Simulation summary

cubic ZrO2 [Fm-3m] / HSE06@PBE / computed smallest direct gap: 5.612 eV [expt.: ZrO2 (monoclinic, P21/c): smallest direct gap 5.3 eV (electron energy loss spectroscopy)]
TiNb₂MoN₄ [P3m1], under biaxial strain of -1% in the (112̄0) plane / r2SCAN / density of states within about 0.2 eV of the Fermi level: 0.383 states/eV per atom / energy relative to the unstrained cell: 4.679 meV/atom / mean in-plane stress, positive in tension: -6.975 GPa
Si-III / PBEsol / volume: 18.0 Å³ per atom [expt.: volume 18.26 Å³/atom (diffraction)]
In4GaSc3N8 [P3m1] / r2SCAN / density: 5.488 g/cm³ / mean distance to the nearest neighbour: 2.093 Å / lattice constant a: 3.502 Å / lattice constant c: 22.10 Å / mean distance from the Sc site to its 4 nearest neighbours: 2.103 Å
Zr₂NbHfSi₄ [Pm] / LDA / density of states within about 0.2 eV of the Fermi level: 0.390 states/eV per atom
wurtzite BP [P63mc] / GFN1-xTB (tight binding) / volume: 12.0 Å³ per atom [expt.: BP (F-43m): volume 11.77 Å³/atom (diffraction)]
ordered Hg₀.₁₂₅Zn₀.₈₇₅Se₀.₁₂₅Te₀.₈₇₅ [Pm] / rSCAN / computed band gap: 0.98 eV
CoPdCuIn [F-43m], on the lattice of CoNiCuIn / LDA / net moment: 0.00 μB per atom